Simulation summary

formula; symmetry; system; method; average volume per atom [Å³/atom]; measured
CdZrF6 (cadmium hexafluorozirconate); P-31c; -1.5% biaxial strain in the (0001) plane; DFT-r2SCAN; 15.5; -
ZnGa3AsTe4; P1; -; DFT-PBEsol; 28.0; -
1T'-TaTe2; C2/m; -; rev-vdW-DF2; 26.4; volume = 26.32 Å³/atom (diffraction)
InAgSr6; I4/mmm; +0.75% uniaxial strain along [110]; DFT-PBEsol; 41.2; -
InScS2; R-3m; -; SCAN+rVV10; 22.5; -
C2N2Te3; Pnma; -; r2SCAN+D3(BJ); 25.6; -
TiZr2S3Se3; R3; -0.5% uniaxial strain along [11-20]; rev-vdW-DF2; 22.6; -
HgCl2; Pnma; -; rev-vdW-DF2; 27.5; volume = 27.37 Å³/atom (diffraction)